Calculated properties

Lu₂RhCoC₂ (Pmmm, no. 47), +1.5% equibiaxial strain in (100) by PET-OMat-S (machine-learned potential) -> V/N 15.3 Å3/atom
TiO₂(B), pressurized to 6 GPa by Buckingham (force field) -> V/N 11.6 Å3/atom; vs measured: TiO2 (P42/mnm) at ambient pressure: volume = 10.40 Å³/atom (diffraction)
B2 PtHf (Pm3̄m, no. 221) by MACE-MPA-0 (machine-learned potential) -> V/N 18.5 Å3/atom; vs measured: volume = 16.85 Å³/atom (diffraction)
MgCdZn2O4 (Pm) by PBE -> V/N 13.4 Å3/atom
TiCoPtRu (Pmmm, no. 47) by r²SCAN -> V/N 13.4 Å3/atom
KNCO (R3m) by LDA -> V/N 17.8 Å3/atom
Mg₃Al₂O₆ (R3m, no. 160) by rigid-ion Morse (force field) -> V/N 10.5 Å3/atom
Co₂Ni₂VSi₃ (Pm, no. 6) by PBE -> V/N 11.7 Å3/atom
AgLi₃Se₂ (R3̄m, no. 166) by PBE -> V/N 18.2 Å3/atom
HfWN₂ (P6̄m2, no. 187) by r²SCAN -> V/N 10.8 Å3/atom
gamma′-NbCo₃, pressurized to 7.5 GPa by PBEsol -> V/N 11.2 Å3/atom
CsCl-type CuZr, [110] axis strained uniaxially by -0.8% by EAM (force field) -> V/N 16.7 Å3/atom